{"compound": "orthorhombic Na2PdAs2", "space_group": "Cmcm", "method": "PET-OMat-S (machine-learned potential)", "mean atomic volume [Å^3/atom]": 23}
{"compound": "tetragonal Fe2Ni", "space_group": "I4/mmm", "system": "-0.8% biaxial strain in the (001) plane", "method": "DFT (PBE)", "length of lattice vector a [Å]": 2.469, "cell parameter along the c axis [Å]": 11.17, "mass density [g/cm^3]": 8.314, "mean nearest-neighbour distance [Å]": 2.469, "minimum first-shell distance around Fe [Å]": 2.469, "maximum distance from Fe to its first-shell neighbors [Å]": 2.613}
{"compound": "orthorhombic RbNaLi2O2", "space_group": "Pmn2_1", "system": "+2.4% uniaxial strain along [001]", "method": "DFT (PBEsol)", "mean atomic volume [Å^3/atom]": 16}
{"compound": "tetragonal SrCdF4", "space_group": "P4/mmm", "method": "DFT (PBE)", "single-crystal elastic constant C33 [GPa]": 140.2, "single-crystal elastic constant C44 [GPa]": 8.74, "νH": 0.378, "vL (polycrystal) [km s⁻¹]": 4.604, "isotropic aggregate VS [km s⁻¹]": 2.041, "Debye temperature derived from elastic moduli [K]": 276.4}
{"compound": "α-quartz SiO2", "space_group": "P3221", "system": "+0.5% biaxial strain in the (0001) plane", "method": "DFT (PBEsol)", "length of lattice vector a [Å]": 4.972, "cell parameter along the c axis [Å]": 5.438, "mass density [g/cm^3]": 2.571, "mean nearest-neighbour distance [Å]": 1.621, "minimum first-shell distance around Si [Å]": 1.621, "maximum distance from Si to its first-shell neighbors [Å]": 1.624, "experimental value": "unstrained SiO2 (α-quartz, P3121): a = 4.91, c = 5.4 Å; unstrained SiO2 (β-quartz (low-temperature form, trigonal), P3121): density 2.65 g/cm³ (293 K)"}
{"compound": "HgMg3S2Se2", "space_group": "Cmm2", "method": "DFT (PBEsol)", "lowest optical-branch frequency at the BZ center (negative for an imaginary mode) [1/cm]": 41.36, "⟨ε∞⟩": 5.648, "n∞ (orientational average)": 2.377}
{"compound": "FeScO3", "space_group": "R32", "method": "HSE06 hybrid DFT", "remark": "not the ground state", "largest atomic spin magnetic moment [Bohr magnetons]": 4.037, "experimental value": "FeScO3 (R3c): ordered moment 3.71 μB (for Fe, 5 K, neutron powder diffraction)"}
{"compound": "triclinic Re3S4Cl", "space_group": "P-1", "system": "-3% biaxial strain in the (001) plane", "method": "PET-OMAD-S+D3(BJ) (machine-learned potential)", "mean atomic volume [Å^3/atom]": 18}
{"compound": "orthorhombic TaNbN2", "space_group": "Imm2", "method": "DFT (PBEsol)", "isotropic aggregate VS [km s⁻¹]": 4.702, "Debye temperature derived from elastic moduli [K]": 702.5}
{"compound": "SnGeS4", "system": "nanosheet, +2% uniaxial strain in its plane, at right angles to a shortest lattice vector, other dimensions held", "method": "WC", "ionization potential [eV]": 6.9}
{"compound": "trigonal VSnS3Se", "space_group": "P3m1", "system": "-1.2% uniaxial strain along [1-100]", "method": "PBE+D3(BJ)", "mean atomic volume [Å^3/atom]": 20}
{"compound": "trigonal Cd2MgSe3", "space_group": "P3m1", "method": "DFT (PBE)", "mean atomic volume [Å^3/atom]": 29}